First-principles data

When a (1 1 0)-oriented Sc5ZrIn4 surface in P4/mmm (7.0 Å thick) is calculated with r²SCAN, the DOS near EF (about ±0.2 eV) is 0.976 states/eV per atom.
When U2Pt2In in P4/mbm is calculated with PET-OMat-S (machine-learned potential) (remark: not the ground state), the cell volume per atom is 22.1 A^3/atom.
We ran MS0 on a neutral Zr antisite on the As site in ZrIrAs in Imm2 (24 atoms/cell) and found that its DOS near EF (about ±0.4 eV) is 0.452 states/eV per atom.
We ran PBEsol on a neutral P interstitial in In8PAs3Sb4 in R3m (48-atom cell, from the pure elements) and found that its E_f is 1.75 eV.
We ran HSE06 on La3Cu in Pnma and found that its calculated bandgap is 0.00 eV.
We ran B3PW91 on B replacing Al in beta-Al2TiO5 in Cmcm (1 in every 12 substituted) and found that its calculated largest spacing between adjacent energy levels near the Fermi level is 4.986 eV and its calculated energy gap between occupied and unoccupied states is 4.986 eV.
We ran PET-OMat-S (machine-learned potential) on Ba3NiRu2Ir3Sb2As4 in P1 and found that its compression modulus is 68 GPa.
We ran HSE06 on a sheet of Ni2SeS3 and found that its electron affinity (EA) is 5.00 eV.
We ran rVV10 on Ti2MnSe6 in C2/m and found that its DOS near EF (about ±0.4 eV) is 0.435 states/eV per atom, its spin polarization near the Fermi level is -9.41 % and its largest atomic spin magnetic moment is 2.818 μ_B.
When Sm replacing La in LaAg4Zn in F-43m (1 in every 4 substituted) is calculated with PBEsol, the DOS near EF (about ±0.4 eV) is 0.765 states/eV per atom, the spin polarization near the Fermi level is 38.29 %, the total spin moment per cell is 5.817 μ_B and the largest atomic spin magnetic moment is 5.636 μ_B.
When Si replacing Sb in BaRh2Sb in R-3m (1 in every 8 substituted) is calculated with r²SCAN, the DOS near EF (about ±0.4 eV) is 0.466 states/eV per atom.
We ran PBEsol on TaOsSb in F-43m and found that its electron effective mass m* is 0.31 m₀.
When a (1 0 0)-oriented Pd8SbSe2 surface in C2/m (20.9 Å thick) is calculated with r²SCAN, the average nearest-neighbor distance ⟨dNN⟩ is 2.582 angstrom, the distance between the top and bottom atomic planes of the slab is 19.56 angstrom and the shortest interatomic contact is 2.463 angstrom.
When ScTiNi in Pnma is calculated with vdW-DF-cx, the DOS near EF (about ±0.4 eV) is 0.850 states/eV per atom.
We ran r2SCAN+rVV10 on a neutral S vacancy (site 2 of 5) in Hf2TiV2S10 in P-3m1 (45 atoms/cell) and found that its DOS near EF (about ±0.4 eV) is 0.377 states/eV per atom, its spin polarization near the Fermi level is 84.35 %, its total spin moment per cell is 8.001 μ_B and its largest atomic spin magnetic moment is 1.249 μ_B.
When As substituting for Si in Y2PtSi3 in P6/mmm (1 in 12) is calculated with HSE06, the DOS near EF (about ±0.4 eV) is 0.260 states/eV per atom.
When Ta replacing Y in Y2IrPt3Al4 in P-4m2 (1 in every 8 substituted) is calculated with r²SCAN, the a is 4.139 angstrom, the lattice parameter c is 10.46 angstrom and the per-atom volume change ΔV/V0 is -0.974 %.
We ran PBEsol on Ti4VN4 in I4/m and found that its cell volume per atom is 10.0 A^3/atom.
When γ-Ni2SiO4 is calculated with DD-PBE0, the calculated largest spacing between adjacent energy levels near the Fermi level is 3.744 eV, the calculated energy gap between occupied and unoccupied states is 3.744 eV and the largest atomic spin magnetic moment is 1.695 μ_B. Measurements on Ni2SiO4 (Pnma) find an ordered moment of 2.03 μB (for Ni, 2 K, neutron powder diffraction).
When a (11-20)-oriented Ru3RhPt2 surface in P3m1 (6.8 Å thick) is calculated with r²SCAN, the DOS near EF (about ±0.2 eV) is 1.324 states/eV per atom.
We ran PBEsol on a neutral He interstitial in Mn3Ir4Ga in Pmmm (32 atoms/cell) (remark: doubtful) and found that its largest atomic shift in the host crystal is 0.256 angstrom.
We ran r²SCAN on TiCuSn4 in P4/mcc and found that its DOS near EF (about ±0.4 eV) is 0.599 states/eV per atom.
We ran optB88-vdW on the (110) surface of LiPF6 in Fm-3m (12.9 Å film) and found that its electron affinity (EA) is 2.46 eV.
When a (101) film of Co2PtNi2Al5 (approximately 8 Å thick, indexed in the ordered unit cell, with Si on the outermost Al sites) is calculated with HSEsol, the calculated bandgap is 0.00 eV.